1. HfTiGe2Si2 (F222), superlattice with a 1 + 1 repeat: WC (remark: doubtful: it includes the strain energy of another functional's geometry) formation energy from the elements -0.52 eV atom⁻¹
2. yttrium scandium nitride (YSc2N3) (P-3m1): GGA-PBEsol DOS within ~0.4 eV of EF 0.043 states/eV per atom
3. iron cobalt nickel boride (Fe2CoNiB4) (Pm), superlattice with a 1 + 1 repeat: TPSS (remark: doubtful: the average over energy may be far from the value at the Fermi level itself, and can even change the other way) spin polarisation near the Fermi level -35.93 %
4. Bi2Se2Te, two-dimensional crystal, bilayer, 0° twist, Se atop Te: r²SCAN+D3(BJ) a-axis lattice constant 4.226 Å, avg. NN distance rNN 2.940 Å, height difference Δz between the highest and lowest atoms 17.22 Å, distance between the centres of the two layers 9.963 Å
5. ordered Si0.375Ge0.375Sn0.25 (Pm), superlattice with a 1 + 1 repeat: MACE-MPA-0 (machine-learned potential) formation energy from the elements 0.09 eV atom⁻¹
6. lithium silver tantalum oxide (LiAgTa2O6) (R-3), superlattice with a 2 + 2 repeat: MACE-MPA-0 (machine-learned potential) polycrystalline shear modulus in the Voigt-Reuss-Hill approximation 81.75 GPa, E_VRH 206.7 GPa, isotropic Poisson ratio (VRH) 0.264, polycrystalline longitudinal elastic wave velocity vl 5.626 km/s, vt (polycrystal) 3.185 km/s, θD^el 463.2 K
7. BiSbSe3, two-dimensional crystal, 2L, θ = 180°, Se aligned over a deeper Se atom: LDA theoretical E_gap 0.39 eV
8. Al2SbAs (Pmm2), 3 + 3 superlattice: GGA-PBE average electron effective mass 0.14 m_e
9. BiOCl (P4/nmm): LDA volumetric mass density 8.122 g/cm3, avg. NN distance rNN 2.540 Å, a-axis lattice constant 3.856 Å, unit cell dimension c 7.160 Å, average bond length from Bi to its 4 closest atoms 2.301 Å; vs experiment: density = 7.72 g/cm³ (288 K), a = 3.89, c = 7.36 Å (PbFCl type)
10. lutetium gold tin germanide (Lu2Au2SnGe) (P3m1), superlattice with a 1 + 1 repeat: optB88-vdW cell volume per atom 21.9 Å3/atom
11. AlGaAsP (Pmm2), 4 + 4 superlattice: GFN1-xTB (tight binding) cell volume per atom 22.2 Å3/atom
12. ordered GaSe0.5S0.5, two-dimensional crystal, 2L, θ = 180°, S atop Ga: LDA interlayer binding energy of the bilayer 0.140 J/m²
13. hafnium zirconium titanium oxide (HfZrTi2O8) (P2_1), superlattice with a 2 + 2 repeat: GGA-PBEsol (remark: doubtful) reciprocal of the direction-averaged inverse hole effective mass 1.686 m_e
14. SnBiSbS4, two-dimensional crystal, bilayer, 0° twist, S atop Sb: LDA (remark: doubtful) EA 5.42 eV
15. Au (Fm-3m): r²SCAN+rVV10 cell volume per atom 17.4 Å3/atom; vs experiment: volume = 16.88 Å³/atom (293 K, diffraction)
16. intermetallic Mn2Fe2CoNi (P4mm), superlattice with a 1 + 1 repeat: r²SCAN theoretical E_gap 0.00 eV
17. Zn2SeTe (P3m1): GGA-PBEsol volumetric mass density 5.589 g/cm3, avg. NN distance rNN 2.489 Å, a-axis lattice constant 4.129 Å, unit cell dimension c 6.787 Å, average bond length from Zn to its 4 closest atoms 2.536 Å
18. zinc-blende InSb (F-43m): optB86b-vdW cell volume per atom 35.6 Å3/atom; vs experiment: volume = 34.12 Å³/atom (diffraction)
19. ZrSnS3Te (P2), superlattice with a 2 + 2 repeat: r²SCAN average electron effective mass 0.64 m_e
20. tantalum niobium nitride (TaNb5N6) (P-62m): PW91 DOS within ~0.4 eV of EF 0.198 states/eV per atom
21. scandium aluminum gallium nitride (Sc4AlGaN6) (P4/mmm), superlattice with a 1 + 1 repeat: GGA-PBEsol (remark: doubtful: the gap is so narrow that the bands may be inverted) reciprocal of the direction-averaged inverse hole effective mass 0.333 m_e
22. AgYTe2 (I-42d): GGA-PBE cell volume per atom 38.1 Å3/atom
23. ordered Hf0.5Ti0.5Si (P2_1/m): GGA-PBEsol DOS within ~0.4 eV of EF 0.352 states/eV per atom
24. gallium telluride (GaTe), two-dimensional crystal: HSEsol EA 3.63 eV
25. ScGe2SbS5, sheet, two layers, turned 180°, S over a deeper S: r²SCAN+rVV10 a-axis lattice constant 3.801 Å, avg. NN distance rNN 2.625 Å, height difference Δz between the highest and lowest atoms 27.87 Å, distance between the centres of the two layers 15.47 Å
26. Ba2SnGeO6 (P4/mmm), 1 + 1 superlattice: GGA-PBEsol cell volume per atom 13.1 Å3/atom
27. SnGeSeS (Pm), superlattice with a 1 + 1 repeat: CHGNet 0.3.0 (machine-learned potential) (remark: doubtful: it relaxed to a cell whose proportions differ from the given one's by over 8%) cell volume per atom 25.3 Å3/atom
28. HfGeSi4C6 (P3m1), superlattice with a 1 + 1 repeat: PET-OMat-S (machine-learned potential) cell volume per atom 11.7 Å3/atom
29. WSSe, two-dimensional crystal, bilayer, 0° twist, Se atop S: r²SCAN (remark: doubtful) valence band maximum below the vacuum level 5.94 eV
30. ScInN2 (P3m1), 1 + 1 superlattice: GGA-PBE average electron effective mass 0.21 m_e
31. WSe2, sheet, two layers, turned 180°, Se over Se: LDA interlayer binding energy of the bilayer 0.088 J/m²
32. C, sheet, two layers, parallel, C over a hollow: rev-vdW-DF2 interlayer binding energy of the bilayer 0.337 J/m²